First-principles data

1. AgGaOS [P3m1, #156], at 7.5 GPa: DFT (PBEsol) (remark: doubtful) average Fermi velocity 3.026 10⁵ m/s
2. Co [Fm-3m, #225]: DFT (LDA) average Fermi velocity 3.436 10⁵ m/s, Voigt–Reuss–Hill shear modulus 124.2 GPa, maximum local spin moment 1.512 μB, structural energy difference ΔE relative to the hcp phase 24.10 meV/atom, polycrystalline shear wave velocity 3.568 km s⁻¹, elastic Debye temperature θD 549.8 K [observed: Debye temperature = 410 K (cubic); Co (P63/mmc): shear modulus = 80 GPa (298 K), transverse speed of sound = 3.1 km/s (293 K); Co (cubic close-packed (fcc), nanocrystalline, Fm-3m): ordered moment = 1.8 μB (film, 21.6 nm, for Co, 300 K, SQUID magnetometry)]
3. CaHgSn2 [P4/mmm, #123]: optB88-vdW (remark: doubtful) average Fermi velocity 6.821 10⁵ m/s
4. NiCu [Cmmm], at 12 GPa: DFT (LDA) average Fermi velocity 3.466 10⁵ m/s
5. CaPt2Cd [Fm-3m, #225]: DFT (r2SCAN) average Fermi velocity 7.163 10⁵ m/s
6. TlInNP [R3m, #160], at 6 GPa: r²SCAN+SOC (remark: doubtful) average Fermi velocity 3.518 10⁵ m/s
7. CeCuBi [F-43m], on the lattice of CePdBi: DFT (PBE) average Fermi velocity 0.852 10⁵ m/s, DOS spin polarization near EF 71.36 %, maximum local spin moment 0.767 μB
8. In2NP [P-6m2]: DFT (LDA) average Fermi velocity 2.403 10⁵ m/s